Formula  Space group  Case  experimental value  Functional  Remark  Maximum local spin moment [Bohr magnetons]
MnS2  P63mc  2D slab, 1L  -  hybrid DFT (HSE06)  -  3.337
ZnPVO5  C2/c  -  -  SCAN+rVV10  -  1.871
InMnI3  -  slab model of the (110) surface, with a thickness of about 8 Å, orientation given in the ordered crystal's own axes  -  DFT-LDA  not the ground state  4.192
CrI3  R-3  -  ordered moment = 3 μB (for Cr, 4 K, neutron powder diffraction)  MVS  -  3.343
MoZnInF6  P312  -  -  DFT-LDA  -  2.380
LaCrOSe2  C2/m  (010) surface, 7.7 Å film  -  DFT (r2SCAN)  -  3.421
FePd2Ni5  Pbam  neutral antisite Ni on the Fe sublattice, 32 atoms/cell  -  HISS  -  3.544
NbGaF6  P312  neutral F monovacancy, 24 atoms/cell  -  HISS  doubtful: differences from other cells or methods may come from unequal k-meshes, smearings or other settings  0.538
monoclinic Gd2O3  C2/m  -  -  TASK  -  6.749
CsRb2IrO4  I-4m2  neutral O monovacancy, 32 atoms/cell  -  DFT (r2SCAN)  -  1.037
H6Cu3NiO6Cl2  R-3m  neutral Ar interstitial, 36 atoms/cell  -  hybrid DFT (HSE06)  doubtful  1.713
NaTi2Cl6  P-31m  neutral O interstitial, 27 atoms/cell  -  DFT (r2SCAN)  doubtful: two programs disagree under PBEsol  1.258
MnTe2S6  C2/m  -  -  DFT (r2SCAN)  -  3.062
Rb2MnCu2Te4  -  slab model of the (110) surface, with a thickness of about 8 Å, orientation given in the ordered crystal's own axes  -  DFT (PBEsol)  -  3.169
GaS  R-3m  Fe at the S position, 1 of 26 replaced  -  DFT-LDA  doubtful: the run may have ended in a false, metastable or unconverged electronic or spin state  2.601
Mo3VSeTe7  P3m1  -  -  rev-vdW-DF2  doubtful: the moment doesn't fit the electron count, so bands are partly filled on this k-mesh  0.883